Simulation summary

[r2SCAN+rVV10] h-BN (#194), +1.5% uniaxial strain along [1-100]: unit-cell edge length a = 2.527 Å, theoretical density = 2.306 g/cm3, mean nearest-neighbour (NN) spacing = 1.448 Å, shortest B–neighbor distance in the first coordination shell = 1.448 Å, maximum distance from B to its first-shell neighbors = 1.461 Å, average transverse strain = -0.172 % [observed: unstrained BN (hexagonal (layered), P63/mmc): a = 2.504, c = 6.661 Å; unstrained BN (hexagonal, P63/mmc): density 2.27 g/cm³ (ceramic, sintered)]
[PET-MAD-S 1.6 (machine-learned potential)] wurtzite-derived orthorhombic SnZnN₂ (#33): volume per atom = 13.5 A^3/atom
[r2SCAN meta-GGA] SnSrBa (#216): wavenumber of the lowest-lying optical phonon at the Brillouin zone centre (negative if imaginary) = 94.69 1/cm, Tr(κL)/3 at 300 K = 2.213 W/(m K), directionally averaged lattice thermal conductivity at 300 K without isotope scattering = 2.233 W/(m K)
[TM] GaIr₃V₂ (#123): volume per atom = 13.7 A^3/atom
[DD-PBE0] alpha-FeBiO₃: theoretical minimum direct band gap = 2.070 eV, maximum spin magnetic moment on a single atom = 3.890 μ_B [observed: ordered moment 3.7 μB (perovskite, for Fe, neutron diffraction)]
[r2SCAN meta-GGA] In₂Ga₃As₄Sb (#44): theoretical density = 5.455 g/cm3, mean nearest-neighbour (NN) spacing = 2.546 Å, unit-cell edge length a = 4.186 Å, unit-cell edge length b = 4.200 Å, c = 29.79 Å, average distance from the In site to its 4 nearest neighbors = 2.660 Å
[mBJ] AgNa₂P (#63): electron effective mass = 0.39 mₑ
[HSE06 hybrid DFT] GaTi₃ (#223): near-Fermi-level density of states (DOS, window half-width ≈ 0.2 eV) = 0.777 states/eV per atom
[r2SCAN+D3(BJ)] TiSn2S3Se3 (P3m1): electron effective mass = 0.78 mₑ
[HSE06 hybrid DFT] CsI₂ (#12): volume per atom = 59.3 A^3/atom
[PET-MAD-S 1.6 (machine-learned potential)] Ca₃SiO (#74), +2% biaxial strain in the (001) plane: energy relative to the unstrained structure = 7.335 meV per atom, avg. in-plane stress (+ = tension) = 2.723 GPa
[r2SCAN meta-GGA] white tin (Sn), -2.4% uniaxial strain along [100]: wavenumber of the lowest-lying optical phonon at the Brillouin zone centre (negative if imaginary) = 45.40 1/cm, EPC constant λ = 0.826, average distance an electron travels between collisions at 300 K = 8.467 nm [observed: unstrained Sn (I41/amd): electron–phonon coupling constant 0.72 (inversion of superconducting tunnelling spectra)]
[MEAM (force field)] L12 PtNi3 (Pm-3m), +0.5% biaxial strain in the (001) plane: volume per atom = 12.0 A^3/atom
[PET-OMat-S (machine-learned potential)] PtSr₄ (#10): volume per atom = 46.2 A^3/atom
[SCAN+rVV10] CoAuP (#216): near-Fermi-level density of states (DOS, window half-width ≈ 0.2 eV) = 0.347 states/eV per atom, average vF = 7.416 10⁵ m/s, electron spin polarization in an energy window around EF = 21.95 %, maximum spin magnetic moment on a single atom = 1.513 μ_B
[HSE06 hybrid DFT] AgBO2 (I-42d): theoretical minimum direct band gap = 3.335 eV
[r2SCAN+rVV10+SOC] CdLi₂SiSeTe₃ (#8): formation energy = -0.68 eV/atom
[r2SCAN meta-GGA] Tl₂PBi (#122) (remark: doubtful; metallic, and in good metals electrons carry most of the heat; the lattice part leaves out scattering by electrons, so may be too high): Tr(κL)/3 at 300 K = 0.963 W/(m K), lattice thermal conductivity perpendicular to the c axis at 300 K = 1.043 W/(m K), directionally averaged lattice thermal conductivity at 300 K without isotope scattering = 0.964 W/(m K)
[r2SCAN+D3(BJ)-ATM] CsGaSe2 (C2/c) (remark: doubtful: it includes the strain energy of another functional's geometry): formation energy = -1.16 eV/atom
[BLYP] PdLaCa (#107): volume per atom = 30.9 A^3/atom
[HSE06 hybrid DFT] Si5C3Ge2 (I-4m2), +1.6% biaxial strain in the (001) plane: volume per atom = 14.2 A^3/atom
[r2SCAN meta-GGA] Sr₂GeO₄ (#40), -1% biaxial strain in the (010) plane: energy relative to the unstrained structure = 0.980 meV per atom, avg. in-plane stress (+ = tension) = -1.010 GPa
[DFT (PBEsol)] RhCa₂ (#139) (remark: without LO-TO splitting): ω_max(Γ) = 224 1/cm
[SevenNet-0 (machine-learned potential)] Mg₃RbCs₂H₉ (#166), -3% uniaxial strain along [11-20]: volume per atom = 16.2 A^3/atom
[r2SCAN meta-GGA] ZnCaSi₂N₄ (#82): Tr(κL)/3 at 300 K = 7.707 W/(m K), lattice thermal conductivity perpendicular to the c axis at 300 K = 8.072 W/(m K), κL along the c axis at 300 K = 6.976 W/(m K), directionally averaged lattice thermal conductivity at 300 K without isotope scattering = 7.809 W/(m K)
[r2SCAN+D3(BJ)] Al₄InP₅ (#160): volume per atom = 21.3 A^3/atom
[rVV10+SOC] ZrHf₂Se₄Te₂ (#156): near-Fermi-level density of states (DOS, window half-width ≈ 0.2 eV) = 0.234 states/eV per atom
[SevenNet-0 (machine-learned potential)] ZnCdTl₂F₆ (#123), +2.4% biaxial strain in the (001) plane, other dimensions held: energy relative to the unstrained structure = 7.539 meV per atom, avg. in-plane stress (+ = tension) = 2.855 GPa
[r2SCAN meta-GGA] MoNb₂TiN₄ (#156): formation energy = -1.13 eV/atom
[HSE06 hybrid DFT] AlWO₄ (#12) (remark: without LO-TO splitting): ω_max(Γ) = 909 1/cm
[r2SCAN meta-GGA] η-Sn₄Au (#68), +0.8% biaxial strain in the (010) plane: volume per atom = 25.7 A^3/atom [observed: unstrained Sn4Au (Aea2): volume 24.84 Å³/atom (diffraction)]
[PET-OMat-S (machine-learned potential)] TiSrF₅ (#15), at 4.5 GPa: wavenumber of the lowest-lying optical phonon at the Brillouin zone centre (negative if imaginary) = 59.74 1/cm